## Na₂PbSn(SO₄)₃ (P2₁3)
DFT-r2SCAN results
bulk modulus: 36 GPa

## HfGe (P63/mmc)
DFT-r2SCAN results
bulk modulus: 119 GPa

## AlSi4C4N (R3m)
r2SCAN+rVV10 results
bulk modulus: 225 GPa

## Mn3Pd5CuPb (P4/mmm)
DFT-r2SCAN results
bulk modulus: 137 GPa

## NiB₃₆N₃₆ (P3m1)
r2SCAN+rVV10 results
bulk modulus: 142 GPa

## bismuth oxide (Bi₂O₃) (C2/m)
r2SCAN+D4 results
bulk modulus: 60 GPa
expt.: Bi2O3 (alpha, monoclinic, P21/c): bulk modulus 85.4 GPa (powder, 300 K, high-pressure synchrotron XRD)

## Mg₂BiI (I-42d)
r2SCAN+rVV10 results
bulk modulus: 25 GPa

## Ti2CSe2 (P-3m1)
DFT-r2SCAN results
bulk modulus: 44 GPa

## BaSnO₂ (P2₁/c)
DFT-r2SCAN results
bulk modulus: 52 GPa

## Ni₈Zn₃Si₁₃ (F-43m)
DFT-r2SCAN results
bulk modulus: 165 GPa

## perovskite CaRhO₃
DFT-r2SCAN results
bulk modulus: 185 GPa

## PbTiI6 (P-3m1)
DFT-r2SCAN results
bulk modulus: 4 GPa

## NaLiTlMgSbSe₄ (P6₃mc)
r2SCAN+rVV10 results
bulk modulus: 39 GPa

## PdSbAs (P2₁3)
DFT-r2SCAN results
bulk modulus: 108 GPa

## Ho₂Pt (Pnma)
DFT-PBEsol results
bulk modulus: 80 GPa

## ThRu₃ (P6₃/mmc)
DFT-r2SCAN results
bulk modulus: 157 GPa

## Ti₃Mo₄PtB₈ (Pmmm)
DFT-r2SCAN results
bulk modulus: 283 GPa

## La₂PbBi (I4₁/amd)
r2SCAN+rVV10 results
bulk modulus: 54 GPa

## WFeSi (Ama2)
DFT-r2SCAN results
bulk modulus: 276 GPa

## Ba₃Sc₄O₉ (R-3)
r2SCAN+rVV10 results
bulk modulus: 135 GPa

## Ba₂Mg₂RuO₂ (I4/mmm)
r2SCAN+rVV10 results
bulk modulus: 79 GPa

## Re8Al7Si9 (P4mm)
DFT-r2SCAN results
bulk modulus: 227 GPa

## Be₂W₃P₄N₁₂ (Cmcm)
r2SCAN+rVV10 results
bulk modulus: 130 GPa

## HfTa₂Hg (P4/nmm)
DFT-r2SCAN results
bulk modulus: 134 GPa